formula & symmetry & case & functional & remark & result & measured \\
\hline
corundum-type Ga$_{2}$O$_{3}$ & - & - & HSE06@PBE & - & theoretical energy band gap 4.41 eV & band gap 5.1 eV (α, corundum) \\
Ga$_{2}$InPAs$_{2}$(11-20) surface & P3m1, no. 156 & thickness t = 8.2 Å & DFT (r2SCAN) & - & surface energy 0.61 J/m2 & - \\
ordered BeSe$_{0.75}$S$_{0.25}$ & P-43m, no. 215 & Br substituting for S (BrS), 1 out of 4 & HSE03 & doubtful & net spin magnetic moment per cell 0.250 μ_B; maximum local spin moment 0.014 μ_B & - \\
Ni & - & - & DFT-PBEsol & - & mean density of states in a window of roughly ±0.4 eV centred on E$_{F}$ 1.535 states/eV per atom; spin polarization around the Fermi energy -64.80 %; maximum local spin moment 0.608 μ_B; Drude ħω_p (rms average over x, y and z) 7.193 eV; ρ$_{0λ}$ averaged over transport directions 3.912 10⁻¹⁶ Ω m² & ordered moment 0.6 μB (fcc, for Ni, 0 K, neutron diffraction), plasma energy 4.9 eV; Ni (Fm-3m): product of resistivity and mean free path 18.3 10⁻¹⁶ Ω m² (film, 295 K, by Fuchs' model, Fuchs-Sondheimer fit of resistivity against thickness) \\
In$_{3}$PAs$_{2}$(11-20) surface & P3m1, no. 156 & thickness t = 4.3 Å & DFT-PBEsol & - & conduction band minimum below the vacuum level 3.64 eV & - \\
bcc K & - & - & PET-OMat-S (machine-learned potential) & - & cell volume per atom 72.9 Å³/atom & volume 75.62 Å³/atom (diffraction) \\
ordered NiGe$_{0.5}$Si$_{0.5}$(010) surface & P2$_{1}$/m, no. 11 & thickness t = 6.8 Å & PW91 & - & mean density of states in a window of roughly ±0.2 eV centred on E$_{F}$ 0.450 states/eV per atom & - \\
ordered W$_{0.75}$Mo$_{0.25}$Se$_{1.5}$Te$_{0.5}$ & Pm, no. 6 & - & PBE+D3(BJ) & - & cell volume per atom 21.0 Å³/atom & - \\